Experimentally, ZrCo2Sn (Fm-3m) has a volume of 15.13 Å³/atom (diffraction). Within MACE-MPA-0 (machine-learned potential), Heusler ZrCo2Sn (space group Fm-3m) is found to have a volume per atom of 15.4 Å^3/atom. HfNi6Ge3Si3 (space group P-6m2, #187) ((0001) in-plane biaxial strain of -0.75%) was studied in DFT-PBEsol, where its volume per atom equals 12.4 Å^3/atom. Within SevenNet-l3i5+D3(BJ) (machine-learned potential), TaNbO5 (tantalum niobium oxide) (space group C2/m, #12) (uniaxially strained by -2.4% along [010]) is found to have a volume per atom of 13.9 Å^3/atom. Within DFT-PBE, Ca4PdO6 (calcium palladium oxide) (space group R-3c, #167) ((0001) in-plane biaxial strain of -1.2%) is found to have a volume per atom of 12.8 Å^3/atom. Within PET-OMat-S (machine-learned potential), Y3Ni13B2 (yttrium nickel boride) (space group P6/mmm, #191) is found to have a volume per atom of 12.7 Å^3/atom. Within DFT (r2SCAN), GeSi3O8 (space group C2, #5) ((001) in-plane biaxial strain of +1%) is found to have a volume per atom of 14.7 Å^3/atom. NiWF6 (nickel tungsten fluoride) (space group R-3, #148) was studied in PET-OMat-S (machine-learned potential), where its volume per atom equals 14.3 Å^3/atom. CaMgAsBr (space group Pmm2, #25) (under 2 GPa pressure) was studied in PBEsol+D3, where its volume per atom equals 23.1 Å^3/atom. Within DFT-PBEsol, In2GaAlO6 (space group Cm) is found to have a volume per atom of 11.2 Å^3/atom. Cs2SnGeBr6 (space group P4/mmm, #123) was studied in MACE-MPA-0 (machine-learned potential), where its volume per atom equals 38.2 Å^3/atom. KTl2Mn2F7 (potassium thallium manganese fluoride) (space group I4/mmm, #139) was studied in PBE+U, where its volume per atom equals 17.2 Å^3/atom. Hf2WMoN4 (space group C2/m) (-1.2% uniaxial strain along [010]) was studied in DFT-PBEsol, where its volume per atom equals 10.6 Å^3/atom. SrCaZr2O6 (space group I-42m) was studied in SevenNet-l3i5 (machine-learned potential), where its volume per atom equals 14.0 Å^3/atom. Cs2NaInCl6 (space group Fm-3m) (-1.6% biaxial strain in the (001) plane) was studied in optB88-vdW, where its volume per atom equals 28.8 Å^3/atom. ZnSnCSe (space group I2_12_12_1, #24) (uniaxially strained by -0.75% along [010]) was studied in DFT-PBE, where its volume per atom equals 19.9 Å^3/atom. Within DFT-PBEsol, the Y-Mn-Ir-Pb compound Y2MnIrPb2 (space group P-4m2, #115) is found to have a volume per atom of 22.8 Å^3/atom.